DFT results

Within DFT (PBEsol), InGaN2 (I-42d) (-1% biaxial strain in the (001) plane) is found to have a volume of 13 Å³ per atom.
HfTiNi4 (F-43m) was studied in r2SCAN meta-GGA, where its volume equals 13 Å³ per atom.
Within BEEF-vdW, barium silicide (BaSi2) (P6/mmm) (uniaxial strain ∥ [11-20]: -1%) is found to have a volume of 25 Å³ per atom. Experimentally, unstrained BaSi2 (P6/mmm) has a volume of 26.87 Å³/atom (diffraction).
LaLu3O6 (Pmn2_1) ((100)-plane biaxial strain: +1%) was studied in r2SCAN meta-GGA, where its volume equals 13 Å³ per atom.